When the tetragonal Ta2B (112) surface (I4/mcm) is calculated with r2SCAN, the work function is 3.37 eV. In the lab, LaCuOS (P4/nmm) shows a volume of 17.00 Å³/atom (diffraction). We ran HSE06 on tetragonal LaCuOS (P4/nmm) and found that its volume is 17.0 Å³ per atom. We ran PBE on iridium on a film of 3 MgSe atomic layers on (110)-oriented InP and found that its electron barrier is 0.597 eV, its log10 of the density of mid-gap states is 12.25 per eV and cm² and its work of separation is 0.940 J/m². When Tl(AsF6)F2 (P1) is calculated with r2SCAN+rVV10, the net magnetic moment is 0.00 μB per atom. We ran r2SCAN on tetragonal Sc2BC2 (I4/mmm) and found that its net magnetic moment is 0.00 μB per atom. When the point defect H_i in orthorhombic Al3As2P (Cmc21) is calculated with the study of a defect (r2SCAN, against HSE06's band edges), the defect's formation energy in mid-gap, under the growth that favours it is 1.84 eV. We ran r2SCAN+rVV10 on BaPbSnF6 (P4/nmm) and found that its computed band gap is 3.74 eV. We ran r2SCAN+rVV10 on MgAl2Se2S2 (R-3m) and found that its computed band gap is 1.56 eV. When the orthorhombic RhZn2 (210) surface (Pnma) is calculated with RPBE, the adsorption energy of H by RPBE is -0.34 eV. When InSe, doped with 10^17.95 cm⁻³ Cd, grown at 650 °C with anion share 1 is calculated with HSE06 defect energies in mass action (remark: in holes, at the solubility limit), the log10 of the doping limit per cm³ is 16.53. When a 4H-SiC crystal grown at 1870 °C (anion share 1) with Al incorporated at 10^19.25 cm⁻³ is calculated with HSE06 defect energies in mass action (remark: in holes, at the solubility limit), the log10 of the doping limit per cm³ is 18.79. When cubic LaIrSi (P213) is calculated with r2SCAN, the density is 9.06 g/cm³, the energy above competing phases is -68 meV/atom, the cohesive energy is 6.33 eV/atom and the states at Fermi level is 0.30 per eV per atom. When ilmenite-type KSbO3 is calculated with r2SCAN, the density is 4.50 g/cm³, the energy above competing phases is -81 meV/atom and the cohesive energy is 4.14 eV/atom. When rhombohedral RbLaSe2 (R-3m) is calculated with HSE06, the computed band gap is 3.04 eV. When LaRuSi (P4/nmm) is calculated with PBE, the density is 6.85 g/cm³, the cohesive energy is 5.97 eV/atom and the states at Fermi level is 0.76 per eV per atom. We ran r2SCAN on the orthorhombic CaAuPb (210) surface (Pnma) and found that its work function is 3.43 eV. We ran B3LYP-D3(BJ) saddle energies with OrbMol vibrations in transition-state theory on dimethoxydimethylgermane at 430 °C and found that its log10 of the selectivity for oxide is 1.91. We ran r2SCAN on BaOs2B2 (I4/mmm) and found that its net magnetic moment is 0.00 μB per atom. When Mn2Ni3Sn2 (P-4m2) is calculated with r2SCAN, the computed band gap is 0.00 eV. When NaBaAl4O6N (P63mc) is calculated with r2SCAN, the computed least direct gap is 5.51 eV. When tetragonal Yb2HfZrSb2 (P-4m2) is calculated with r2SCAN+rVV10, the volume is 25.3 Å³ per atom. We ran HSE06 on orthorhombic InNbTeO5(TeO3) (Pca21) and found that its computed band gap is 3.97 eV. When Dy2Pd2Cd (P4/mbm) is calculated with r2SCAN, the formation energy is -0.85 eV per atom. We ran r2SCAN on orthorhombic MgGeN2 and found that its net magnetic moment is 0.00 μB per atom.